Simulation summary

Cd2S2Te3Zn3 [R3m], +2% biaxial strain in the (0001) plane, other dimensions held by r²SCAN → elastic strain energy 7.197 meV atom⁻¹, mean biaxial stress (tension positive) 2.230 GPa
F6Hg2Sn [P-62m] by GGA-PBEsol → E_form -1.74 eV/atom
Fe2Pd6CuAg [Cm] by PET-OMat-S (machine-learned potential) → atomic volume 14.7 Å³ per atom
Mn3Ru4Zn [R-3m] by PET-OMat-S (machine-learned potential) → polycrystalline shear modulus in the Voigt-Reuss-Hill approximation 87.98 GPa, isotropic Young's modulus in the Voigt–Reuss–Hill (VRH) scheme 229.1 GPa, elastic constant C11 341.1 GPa, elastic constant C12 130.3 GPa, elastic constant C13 106.8 GPa, elastic constant C33 366.0 GPa
FePd9Ti2 [P4/mmm], +4.5% shear strain between [001] and [100] by HSE → calculated energy band gap 0.00 eV
Al2As3Bi3Ga4 [P3m1], on the lattice of Ga4Al2As3Sb3 by r²SCAN+D3(BJ) → calculated energy band gap 0.00 eV
CdS2Sn [Amm2] by HSE (remark: doubtful: it includes the strain energy of another functional's geometry) → E_form -0.36 eV/atom
Ag2Co2Ir3 [Cm], +1.6% biaxial strain in the (001) plane by HSE (remark: doubtful: it relaxed to a cell whose proportions differ from the given one's by over 8%) → net magnetization 0.89 μ_B/atom
HfPt4Sb4Ti2 [C2] by r²SCAN → energy relative to the I-42m ordering -2.647 meV atom⁻¹
Cd4Se5Zn [I-4], -3.6% biaxial strain in the (001) plane, other dimensions held by HSE → calculated direct band gap 1.776 eV, harmonic mean of the directional hole effective masses 0.276 m_0, elastic strain energy 29.28 meV atom⁻¹, mean biaxial stress (tension positive) -4.789 GPa
K2HgSnSe4 [I-42m] by DD-r²SCANH → calculated direct band gap 2.811 eV
SrSi6 [P4/mmm] by PET-OMat-S (machine-learned potential) (remark: doubtful: it relaxed to a cell whose proportions differ from the given one's by over 8%) → E_form 0.20 eV/atom
CoSn4 [P4/nbm], +0.5% biaxial strain in the (001) plane by r²SCAN (remark: doubtful) → density of states within about 0.2 eV of the Fermi energy 0.480 states/eV per atom, elastic strain energy 0.663 meV atom⁻¹, mean biaxial stress (tension positive) 0.911 GPa
L12 Co3V, +1% biaxial strain in the (111) plane by r²SCAN → density of states within about 0.2 eV of the Fermi energy 0.677 states/eV per atom, average electron speed at the Fermi level 3.034 10⁵ m/s, elastic strain energy 3.999 meV atom⁻¹, mean biaxial stress (tension positive) 6.001 GPa
La2Sb [I4/mmm] by PET-OMat-S (machine-learned potential) → atomic volume 32.9 Å³ per atom [expt.: volume 32.32 Å³/atom (diffraction)]
MoCu8 [I4/mmm] by AM05 (remark: doubtful: it includes the strain energy of another functional's geometry) → E_form 0.17 eV/atom